Simulation summary

GFN1-xTB (tight binding) gives wurtzite GaAs (space group P63mc) (-1.6% uniaxial strain along [1-100]) a volume of 24 Å³/atom. Measurements on unstrained GaAs (F-43m) find a volume of 22.59 Å³/atom (diffraction).
PET-MAD-S 1.6 (machine-learned potential) gives TaSiC2 (space group #156) (remark: without LO-TO splitting) a highest zone-center phonon of 773 cm-1.
rev-vdW-DF2 predicts that Ge2SbAuTe5 (space group #156) (biaxial ε_∥ = +2%, (0001) plane) has a density of states within about 0.2 eV of the Fermi level of 0.608 states/eV per atom and an energy relative to the unstrained cell of 4.782 meV/atom.
optB88-vdW predicts that LuCdAlC2 (space group #115) has an electron effective mass of 0.25 m_e.
DFT-PBE gives Ge2ZrTiO8 (space group #3) (biaxial ε_∥ = +1.5%, (001) plane) an energy relative to the unstrained cell of 3.505 meV/atom and a mean in-plane stress, positive in tension of 3.194 GPa.
DFT-HSE06 predicts that a sheet of GeSb2STe3 (-1.6% uniaxial strain along a shortest lattice vector) (remark: doubtful) has an ionization potential of 4.5 eV.
DFT-PBE gives LiInO2 (space group P63/mmc) a lowest optical phonon at the zone centre (negative if imaginary) of -94.08 cm⁻¹.
PBEsol+SOC gives WSi2 (space group P6/mmm) a density of states within about 0.2 eV of the Fermi level of 0.419 states/eV per atom and a mean Fermi velocity of 7.574 10⁵ m/s.
DFT-PBE predicts that Ta2SnS6 (space group C2/m) has a density of states within about 0.2 eV of the Fermi level of 0.203 states/eV per atom.
DFT-PBEsol gives Hf2ZrMoN4 (space group #156) (under uniaxial strain of +2.4% in the [11-20] direction, other dimensions fixed) a density of states within about 0.2 eV of the Fermi level of 0.388 states/eV per atom, an energy relative to the unstrained cell of 8.167 meV/atom and a uniaxial stress, positive in tension of 9.967 GPa.
r2SCAN+rVV10 predicts that SrHfO3 (space group #99) (remark: doubtful) has a calculated band gap of 4.3 eV. Measurements on SrHfO3 (cubic perovskite, Pm-3m) find a band gap of 6.1 eV.
DFT (LDA) gives Fe3PtNi3 (space group #160) (+2.4% biaxial strain in (0001), no Poisson relaxation) a magnetic moment of 1.5 μB/atom.
SevenNet-0 (machine-learned potential) predicts that Sn2SSe (space group #123) (uniaxial strain ε = -1.6% along [100]) (remark: without LO-TO splitting) has a highest zone-center phonon of 69 cm-1.
r2SCAN+D3(BJ) predicts that Ru3Pd2Ge2Si3 (space group #65) (at 3 GPa) (remark: doubtful) has a density of states within about 0.2 eV of the Fermi level of 0.269 states/eV per atom.
DFT-PBE predicts that a two-dimensional crystal of HfSnSe2Te2 has a density of states within about 0.2 eV of the Fermi level of 0.272 states/eV per atom.
DFT-PBEsol gives Cu2AlGaO4 (space group #162) a density of 5.746 g/cm³, a mean distance to the nearest neighbour of 1.873 Å, a lattice constant a of 5.038 Å and a lattice constant c of 11.35 Å.
DFT-r2SCAN predicts that a two-dimensional crystal of ScTeCl (uniaxially strained by +1% along a shortest lattice vector) has a calculated smallest direct gap of 2.394 eV.
DFT (LDA) predicts that NiIn2TiO6 (space group #187) has a volume of 11 Å³/atom.
DFT-PBE gives LiAl5S8 (space group F-43m) an elastic constant C44 of 56.44 GPa, a Poisson's ratio (Hill average) of 0.287, a longitudinal speed of sound in a polycrystal of 6.988 km/s, a transverse speed of sound in a polycrystal of 3.821 km/s and an elastic Debye temperature of 481.5 K.
DFT-PBEsol predicts that Ba2MnFeO6 (space group #123) has a density of states within about 0.2 eV of the Fermi level of 0.322 states/eV per atom, a spin polarisation near the Fermi level of 49.99 %, a shear modulus (Hill average) of 102.0 GPa, a Young's modulus (Hill average) of 252.1 GPa, an elastic constant C11 of 263.1 GPa and an elastic constant C12 of 105.5 GPa.
DFT-PBEsol predicts that rock-salt ScN (biaxial ε_∥ = -3%, (001) plane) has a density of 4.580 g/cm³, a mean distance to the nearest neighbour of 2.169 Å, a shortest distance from Sc to its first shell of neighbours of 2.169 Å, a longest distance from Sc to its first shell of neighbours of 2.272 Å and a strain normal to the (001) plane of 1.581 %. Experiment gives unstrained ScN (B1, Fm-3m) a density of 4.21 g/cm³.
PBE+D3(BJ) predicts that ZnSiN2 (space group #187) (at 1.5 GPa) has a lattice constant a of 3.135 Å, a lattice constant c of 5.355 Å, a density of 4.427 g/cm³, a mean distance to the nearest neighbour of 1.810 Å, a shortest distance from Zn to its first shell of neighbours of 1.810 Å and a longest distance from Zn to its first shell of neighbours of 1.810 Å.
SevenNet-l3i5 (machine-learned potential) gives Ba2RuNbO6 (space group #123) a volume of 14 Å³/atom.
DFT (LDA) gives Ag2Cu2PF (space group #99) (at 20 GPa) a volume of 12 Å³/atom.
AM05 gives Ge5SiC2 (space group R3m) (+1% biaxial strain in the (0001) plane) a volume of 17 Å³/atom.
HSE06@PBE gives Zn2Ge2AsP3 (space group #5) (at 4.5 GPa) a calculated band gap of 1.7 eV.
DFT-PBE gives TaNb2C3 (space group #164) (biaxial ε_∥ = +1.6%, (0001) plane) a lattice constant a of 3.215 Å, a lattice constant c of 7.670 Å, a density of 9.741 g/cm³, a mean distance to the nearest neighbour of 2.247 Å, a shortest distance from Nb to its first shell of neighbours of 2.248 Å and a longest distance from Nb to its first shell of neighbours of 2.267 Å.
DFT-r2SCAN predicts that CoCuSbP (space group P3m1) has a density of states within about 0.2 eV of the Fermi level of 0.486 states/eV per atom and a mean Fermi velocity of 5.330 10⁵ m/s.
SevenNet-0 (machine-learned potential) gives AlGaN2 (space group #156) a lowest optical phonon at the zone centre (negative if imaginary) of 179.8 cm⁻¹.
LAK predicts that WCu5 (space group #182) (at 6 GPa) has a density of states within about 0.4 eV of the Fermi level of 0.564 states/eV per atom.
PET-OMAD-S (machine-learned potential) predicts that HfZrMo4N6 (space group #149) (biaxial ε_∥ = -1%, (0001) plane) has an energy relative to the unstrained cell of 3.597 meV/atom and a mean in-plane stress, positive in tension of -5.648 GPa.
DFT-PBE predicts that InBAsP (space group #25) (remark: doubtful: it includes the strain energy of another functional's geometry) has a formation energy of 0.1 eV/atom.